Task: estimate the DFT (LDA) result for the SnGeSi4 (010) surface (space group Imm2, No. 44) (6.1-Å-thick slab passivated with hydrogen).
Answer: calculated direct gap Eg,dir 1.003 eV

Q: What does DFT (PBEsol) give for the (11-20) surface of MgCd2PAs (space group P3m1) (6.3 Å film) (remark: doubtful: the gap is so narrow that the bands may be crossed or inverted)?
A: The calculated direct gap Eg,dir is 0.219 eV.

Task: estimate the HSE06@PBE result for CuPt-type InGaP2.
Answer: calculated direct gap Eg,dir 1.235 eV
When it is measured, the band gap is 1.8 eV (CuPt-ordered, 298 K, spontaneously ordered sample, approximate value).

Task: estimate the DFT (PBEsol) result for the MgCdTe2 (11-20) surface (space group P3m1, No. 156) (9.2 Å thick).
Answer: calculated direct gap Eg,dir 2.074 eV

Q: What does HSE06@PBE give for the LiLa2TaO6 (010) surface (space group P2_1/c, No. 14) (8.6 Å thick)?
A: The calculated direct gap Eg,dir is 5.119 eV.

Q: What does PW91 give for SnSiO4 (space group P-42_1m, No. 113)?
A: The calculated direct gap Eg,dir is 1.767 eV.

Q: What does DFT (PBEsol) give for the (010) surface of HfZrO4 (space group P21/c) (9.7 Å film)?
A: The calculated direct gap Eg,dir is 4.063 eV.

Q: What does DFT (PBEsol) give for a (010) film of CdHg2Te3 (about 14 Å thick ({110} on the underlying cubic axes))?
A: The calculated direct gap Eg,dir is 0.614 eV.

Q: What does HSE06@PBE give for Ga3P2As (space group Imm2)?
A: The calculated direct gap Eg,dir is 2.211 eV.

Task: estimate the GLLB-SC result for a sheet of Hf2ZrS6 (space group R-3) (1 layer).
Answer: calculated direct gap Eg,dir 2.851 eV

Q: What does HSE06@PBE give for the carbon (110) surface (space group Fd-3m, No. 227) (10.1-Å-thick slab passivated with hydrogen)?
A: The calculated direct gap Eg,dir is 2.833 eV.
Experiment gives bulk C (diamond, Fd-3m) a smallest direct gap of 7.3 eV (Γ25'v to Γ15c).

Task: estimate the DFT (PBEsol) result for the AlBNAs (11-20) surface (space group R3m, No. 160) (4.9 Å thick).
Answer: calculated direct gap Eg,dir 0.302 eV

Task: estimate the HSE06@PBE result for the (11-20) surface of InAlPAs (space group P3m1) (10.3 Å film).
Answer: calculated direct gap Eg,dir 1.887 eV

Q: What does r2SCAN+rVV10 give for Mo2S3Se (space group P2_1/m, No. 11)?
A: The calculated direct gap Eg,dir is 1.544 eV.

Task: estimate the DFT (PBE) result for the (11-20) surface of ferroelectric LiNbO3 (space group R3c) (5.1 Å film).
Answer: calculated direct gap Eg,dir 3.592 eV
When bulk LiNbO3 (R3c) is measured, the smallest direct gap is 4.12 eV (optical absorption).

Q: What does DFT (PBEsol) give for the Mg2Zn3S5 (11-20) surface (space group R3m, No. 160) (5.8 Å thick)?
A: The calculated direct gap Eg,dir is 2.807 eV.

Task: estimate the hybrid DFT (HSE06) result for hexagonal cadmium(II) sulfide.
Answer: calculated direct gap Eg,dir 2.147 eV
Measurements on CdS (P63mc) find a band gap of 2.42 eV.

Task: estimate the HSE06@PBE result for the InGaAlN3 (010) surface (space group Cm, No. 8) (14.7 Å thick).
Answer: calculated direct gap Eg,dir 2.370 eV

Task: estimate the PBE+D3 result for CdZnO2 (space group R3m) (remark: doubtful: the gap is so narrow that the bands may be crossed or inverted).
Answer: calculated direct gap Eg,dir 0.038 eV

Q: What does DFT (PBEsol) give for the lanthanum yttriate (11-20) surface (space group P-3m1, No. 164) (7.6 Å thick)?
A: The calculated direct gap Eg,dir is 2.856 eV.

Task: estimate the rVV10 result for a 2D sheet of Ga2TeSe (space group R3m, No. 160) (thickness of 4 layers) (remark: doubtful: the gap is so narrow that the bands may be crossed or inverted).
Answer: calculated direct gap Eg,dir 0.240 eV
When GaTe0.5Se0.5 (alloy, monoclinic, C2/m) is measured, the band gap is 1.8 eV (nanostructure, photoluminescence).

Q: What does HSE06@PBE give for ilmenite CdSnO3 (space group R-3)?
A: The calculated direct gap Eg,dir is 2.818 eV.
In the lab, it shows a band gap of 3.07 eV (ilmenite).

Task: estimate the hybrid DFT (HSE06) result for the (11-20) surface of CsRbClI (space group R3m) (7.7 Å film).
Answer: calculated direct gap Eg,dir 4.282 eV

Q: What does DFT (r2SCAN) give for a 2D sheet of WMoS2Se2 (space group Cm, No. 8) (layer number N = 1)?
A: The calculated direct gap Eg,dir is 1.641 eV.
Measurements on WMoS2Se2 (alloy, P63/mmc) find an optical gap of 1.74 eV (nanostructure, UV-Vis absorbance).